Pd2CuAgH2 [Cmmm] by r2SCAN → volume 10.7 Å³ per atom
KBiHgSe₃ [Cmcm, No. 63] by r2SCAN+rVV10 → volume 28.7 Å³ per atom
SrLaSb [I4/mmm] by r2SCAN+rVV10 → volume 34.3 Å³ per atom
CsHgS [I4/mmm, No. 139] by r2SCAN → volume 47.6 Å³ per atom
KSn3As3 [Pnma] by r2SCAN+rVV10 → volume 29.0 Å³ per atom
Li₅Al₄Sn [P4/mmm, No. 123] by r2SCAN → volume 16.4 Å³ per atom
Ta₅Mo₂Re [P4/mmm, No. 123] by r2SCAN → volume 16.8 Å³ per atom
vacancy-ordered double perovskite rubidium hexachlorotellurate [Fm3̄m, No. 225] by vdW-DF-cx → volume 29.8 Å³ per atom [experiment: volume = 29.77 Å³/atom (diffraction)]
AgRhS2 [P-3m1] by r2SCAN → volume 17.2 Å³ per atom
Ba₂InO₃Br [P4/nmm, No. 129] by r2SCAN → volume 20.2 Å³ per atom
CsBi(SO4)2 [R-3] by r2SCAN+rVV10 → volume 16.2 Å³ per atom
BiPdSe [P213] by r2SCAN → volume 22.9 Å³ per atom
LuCuS₂ [P3m1, No. 156] by r2SCAN → volume 19.4 Å³ per atom [experiment: LuCuS2 (Pnma): volume = 20.06 Å³/atom (diffraction)]
Cs₂PdTe₂ [Immm, No. 71] by PBEsol → volume 37.0 Å³ per atom
sodium dimolybdate [P2₁, No. 4] by r2SCAN+rVV10 → volume 12.5 Å³ per atom
Ba₃SnO₃Te [P6₃mc, No. 186] by r2SCAN → volume 27.5 Å³ per atom
ordered Ba₀.₅Sr₀.₅Se₀.₅S₀.₅ [R3m, No. 160] by HSE06 → volume 31.8 Å³ per atom
LiLaSiS4 [Ama2] by r2SCAN+rVV10 → volume 21.7 Å³ per atom
SbOF [R3] by r2SCAN+D4 → volume 19.4 Å³ per atom [experiment: SbOF (Pnma): volume = 16.62 Å³/atom (diffraction)]
potassium tetracyanothallate(III) [I4₁/a, No. 88] by r2SCAN → volume 20.7 Å³ per atom [experiment: volume = 21.34 Å³/atom (295 K, diffraction)]
Ti₄Pd₃Si₄ [Pm, No. 6] by r2SCAN → volume 15.5 Å³ per atom
AuVO₃ [C2/m, No. 12] by r2SCAN+rVV10 → volume 14.1 Å³ per atom
Cs₂PtP₂ [Cmcm, No. 63] by r2SCAN → volume 32.3 Å³ per atom
SrLaPt₂Sb₂ [P6̄m2, No. 187] by PBEsol → volume 25.5 Å³ per atom
lanthanum monoiodide [Fm3̄m, No. 225] by r2SCAN+rVV10 → volume 33.3 Å³ per atom [experiment: LaI (P63/mmc): volume = 32.46 Å³/atom (diffraction)]
ThAg₂As₂ [P3̄m1, No. 164] by r2SCAN → volume 22.8 Å³ per atom
zirconium silicon selenide [P4/nmm, No. 129] by rev-vdW-DF2 → volume 18.5 Å³ per atom [experiment: volume = 18.30 Å³/atom (diffraction)]
La₂Al₂Cl [R3̄m, No. 166] by r2SCAN+rVV10 → volume 25.8 Å³ per atom
KCuZrTe₃ [Cmcm, No. 63] by r2SCAN → volume 29.8 Å³ per atom
AlTeBr₃Cl₄ [P3, No. 143] by r2SCAN+D4 → volume 34.0 Å³ per atom
Rb₂CaHf₃O₈ [R3̄m, No. 166] by r2SCAN → volume 17.5 Å³ per atom
barium oxide [F4̄3m, No. 216] by r2SCAN → volume 26.0 Å³ per atom